Calculated properties

r2SCAN gives Ba₂ZnN₂ (No. 139) (T/K = 300) a cubic anharmonic force as a percentage of the harmonic force at classical thermal displacements of 21, a percentage contribution of four-phonon processes to the scattering of heat-carrying phonons of 15 and a tunnelling contribution as a percentage of thermal conductivity of 7.
HSE06 + spin-orbit coupling gives conduction electrons in CdBeSe₂ (No. 122) a thermopower at 900 K for a doping level of 1e+18 cm⁻³ of -426 uV/K, a thermopower at 900 K for a doping level of 1e+19 cm⁻³ of -235 uV/K and a thermopower at 900 K for a doping level of 1e+20 cm⁻³ of -87 uV/K.
r2SCAN+U gives NaCoZr₂F₁₁ (No. 12) a mean atomic volume of 14.3 Å3/atom. When NaCoZr2F11 (C2/m) is measured, the volume is 13.98 Å³/atom (293 K, diffraction).
r2SCAN+U gives CoMnV₄O₁₂ (No. 1) (T/K = 300) a lattice heat conductivity of 2.4 W/m-K, a kL (no isotope scattering) of 2.4 W/m-K, a lattice thermal conductivity κL for 100 nm grains of 2.1 W/m-K, a lattice thermal diffusivity of 1.1 mm²/s, a volumetric specific heat at constant volume of 2.23 MJ/(m³ K) and a heat-capacity-weighted anharmonic phonon linewidth as a percentage of frequency of 3.5.
r2SCAN predicts that La₂IrIn₈ (No. 123) has a one-dimensional r.m.s. amplitude of vibration of lanthanum atoms at 0 K of 0.034 Å, a one-dimensional r.m.s. amplitude of vibration of iridium atoms at 0 K of 0.032 Å and a one-dimensional r.m.s. amplitude of vibration of indium atoms at 0 K of 0.042 Å.
r2SCAN predicts that NpO2(IO3) (Pna21) has a calculated nonpolar reference bandgap of 0.16 eV.
r2SCAN+rVV10 gives C₄H₈Cl₂CoO₂ (No. 15) (remark: without LO-TO splitting) a highest Γ-point phonon frequency of 3129 cm-1.
r2SCAN predicts that ZnAl2Se4 (I-4) has an effective longitudinal optical phonon frequency of 37 meV.
r2SCAN + spin-orbit coupling gives conduction electrons in Si₂TeSe₃ (No. 8) a thermopower at 600 K for a doping level of 1e+18 cm⁻³ of -533 uV/K, a thermopower at 600 K for a doping level of 1e+19 cm⁻³ of -336 uV/K, a thermopower at 600 K for a doping level of 1e+20 cm⁻³ of -157 uV/K and a thermopower at 600 K for a doping level of 1e+21 cm⁻³ of -63 uV/K.
r2SCAN predicts that hexagonal ZnS (remark: without LO-TO splitting) has a highest Γ-point phonon frequency of 339 cm-1. In the lab, ZnS (F-43m) shows a highest zone-centre phonon of 277 cm⁻¹ (Raman scattering at room temperature).
r2SCAN gives SrZrN₂ (No. 129) (remark: without LO-TO splitting) a highest Γ-point phonon frequency of 738 cm-1.
HSE06 gives TlIn₃F₁₀ (No. 51) an electronic dielectric constant of 2.45, a n of 1.57, a birefringence magnitude of 0.002, an electronic zero-frequency reflectivity R(0) of 0.049 and an electronic dipole polarizability of 16.1 Å³ per formula unit.
HSE06 + spin-orbit coupling gives hole transport in CsLiN₂H₄S₂O₆ (No. 2) (remark: The holes are so heavy that they may hop rather than move in bands, which the calculation assumes) a thermopower at 600 K for a doping level of 1e+18 cm⁻³ of 770 uV/K, a thermopower at 600 K for a doping level of 1e+19 cm⁻³ of 572 uV/K, a thermopower at 600 K for a doping level of 1e+20 cm⁻³ of 373 uV/K and a thermopower at 600 K for a doping level of 1e+21 cm⁻³ of 175 uV/K.
r2SCAN gives TaSbO₄ (No. 52) a mean atomic volume of 13.7 Å3/atom. Experimentally, it has a volume of 13.37 Å³/atom (diffraction).
r2SCAN+U predicts that V2O(PO4) (I41/amd) (remark: has imaginary modes; without LO-TO splitting) has a highest Γ-point phonon frequency of 1059 cm-1.
r2SCAN+U predicts that In₃CrO₆ (No. 148) (T/K = 300) has a lattice thermal conductivity along the a axis of 15 W/m-K, a lattice thermal conductivity κl in the b direction of 15 W/m-K and a κL along c of 12 W/m-K.